Task: estimate the SevenNet-l3i5 (machine-learned potential) result for palladium selenide (Pd₃Se₂) [R32, rhombohedral].
Answer: V/N 19.7 Å3/atom

Q: What does rev-vdW-DF2 give for arsenic dioxide [Pmna, orthorhombic] (3 GPa)?
A: The V/N is 13.0 Å3/atom.
In experiments on AsO2 (Pnma) at ambient pressure, the volume is 13.63 Å³/atom (diffraction).